Computed values

GGA-PBEsol gives Cu₃KO₂ (space group R3̄m, No. 166) an average volume per atom of 16.3 A^3/atom.

r2SCAN meta-GGA gives PtMnGeSi (space group P2₁, No. 4) a computed energy gap of 0.00 eV.

In experiments on Na2O2 (hexagonal, P-62m), the formation enthalpy is -513.2 kJ/mol (298 K). AM05 predicts that NaO (space group P42/mmc) has a formation energy from the elements of -0.72 eV per atom.

rev-vdW-DF2 predicts that Sn₂Cu₃Ni₃ (space group Pm, No. 6) (-2% [100] uniaxial strain) has a density of states within about 0.2 eV of the Fermi energy of 0.485 states/eV per atom.

PBE+D3(BJ) gives Mo₂NbTaS₈ (space group Imm2, No. 44) (ε_biax = -1% in the (010) plane) (remark: doubtful) a density of states within about 0.4 eV of the Fermi energy of 0.342 states/eV per atom.

Measurements on unstrained ZrNCl (R-3m) find a = 3.605, c = 27.672 Å (single crystal, single-crystal X-ray diffraction). r²SCAN+D3(BJ) gives beta-ZrNCl (ε_biax = -1.5% in the (0001) plane) an a-axis lattice constant of 3.550 Å, a length of lattice vector c of 27.86 Å, a density ρ of 4.609 g cm⁻³, a nearest-neighbor distance averaged over all atoms of 2.315 Å, a shortest N–neighbor distance in the first coordination shell of 2.104 Å and a longest N bond length in the first coordination shell of 2.196 Å.

SCAN gives cubic Ni₄N a net spin moment of 0.39 μB/atom.

rev-vdW-DF2 predicts that ScGe2InTe5 (space group P3m1) (at 2 GPa) has an a-axis lattice constant of 4.069 Å, a length of lattice vector c of 17.37 Å, a density ρ of 6.286 g cm⁻³, a nearest-neighbor distance averaged over all atoms of 2.851 Å, a shortest Ge–neighbor distance in the first coordination shell of 2.786 Å and a longest Ge bond length in the first coordination shell of 2.793 Å.

DFT-LDA gives Ni₄GeSi₃ (space group P2₁/m, No. 11) (lattice fixed to that of Pt₄GeSi₃) a density of states within about 0.4 eV of the Fermi energy of 0.398 states/eV per atom.

GGA-PBEsol gives Al₃GaN₄ (space group P4̄3m, No. 215) (+1.6% (001) biaxial strain, out-of-plane dimension fixed) a lowest Γ-point phonon frequency excluding acoustic modes (imaginary reported as negative) of 240.4 1/cm, an average ε∞ of 4.992, an orientationally averaged refractive index in the long-wavelength limit of 2.234 and a signed birefringence (nε − nω) of 0.000.

Experiment gives PbS (Fm-3m) a bulk modulus of 62.2 GPa (300 K). GGA-PBE predicts that galena (PbS) (space group Fm-3m) has a B0 of 53 GPa.

r2SCAN meta-GGA predicts that CO2 (space group P6222) (remark: doubtful) has an orientationally averaged effective hole mass (harmonic average) of 1.737 m_e.